Simulation summary

WC in #225 by PBE (remark: without LO-TO splitting) => highest phonon wavenumber at q = 0 (without LO–TO splitting) 406 cm^-1
L11 PtCu in R-3m, at 12 GPa by LDA => in-plane ρλ product 6.365 10⁻¹⁶ Ω m², bulk resistivity × MFP, c direction 13.69 10⁻¹⁶ Ω m²
SrAl2HfO6 in #44, (001)-plane biaxial strain: +1.6% by MACE-MPA-0 (machine-learned potential) => energy relative to the unstrained structure 5.027 meV atom⁻¹, mean in-plane normal stress in the tension-positive convention 4.610 GPa
SrPbPI in #25 by LDA => atomic volume 40.8 Å³ per atom
InGaAlP3 in #156 by PBEsol => calculated density 3.843 g/cc, mean NN distance 2.400 Å, lattice parameter a 3.943 Å, cell length c 19.54 Å, mean distance d_avg of the 4 nearest atoms from the P site 2.426 Å
MoNbCN in #160 by MACE-MPA-0 (machine-learned potential) => E_f -0.46 eV/atom
InAlO3 in #160 by PBE (remark: without LO-TO splitting) => highest phonon wavenumber at q = 0 (without LO–TO splitting) 630 cm^-1
MnTe in #63, -1.2% uniaxial strain parallel to [010] by MACE-MPA-0 (machine-learned potential) (remark: doubtful: it relaxed to a cell whose proportions differ from the given one's by over 8%) => atomic volume 23.9 Å³ per atom; vs experiment: unstrained MnTe (P63/mmc): volume 25.08 Å³/atom (diffraction)
GaAlP2 in #115 by MS2 => atomic volume 20.6 Å³ per atom
Cs2Ag2TiTe4 in P42/mcm by HSE06 => calculated minimum direct band gap 2.005 eV
ottemannite Sn2S3 in #62 by rVV10 => lattice parameter a 9.027 Å, b 3.862 Å, cell length c 14.07 Å, calculated density 4.518 g/cc, mean NN distance 2.608 Å, minimum distance from Sn to its nearest neighbors 2.548 Å; vs experiment: a = 8.864, b = 3.747, c = 14.02 Å (diffraction, on the paper's own axes), density 4.806 g/cm³ (ottemannite, calculated from X-ray cell)
KLaCrO3 in #5, (001)-plane biaxial strain: +0.8% by HSE06 => calculated band gap 2.33 eV
SnSiGe2 in #160 by GFN1-xTB (tight binding) => atomic volume 25.5 Å³ per atom
Ba2FeNbO6 in #123, 67% unlike-species pairs, P4/mmm ordering by PET-OMat-S (machine-learned potential) => configurational energy relative to the ordered P4/mmm structure containing 33% unlike pairs -12.51 meV atom⁻¹
cubic perovskite RbMgF3 by PET-MAD-S 1.6+D3(BJ) (machine-learned potential) => atomic volume 13.2 Å³ per atom
NbW5IrPt in Pmm2 by r2SCAN => calculated density 18.26 g/cc, mean NN distance 2.572 Å, lattice parameter a 5.035 Å, b 5.036 Å, cell length c 5.019 Å, mean distance d_avg of the 14 nearest atoms from the W site 2.922 Å